- Sr$_{2}$TiSnO$_{6}$ (Pmm2): PBEsol mean electron mass 1.16 m_e
- SiS2 (Pa-3): PET-OMat-S+D3(BJ) (machine-learned potential) energy of formation -0.37 eV/atom; vs expt.: SiS2 (Ibam): formation enthalpy = -250.6 kJ/mol (298 K)
- Sc2Al (P63/mmc): PW91 density of states within about 0.2 eV of the Fermi level 1.260 states/eV per atom
- iridarsenite (IrAs$_{2}$) (P2$_{1}$/c): LDA volume 17.3 Å³/atom; vs expt.: volume = 17.34 Å³/atom (diffraction)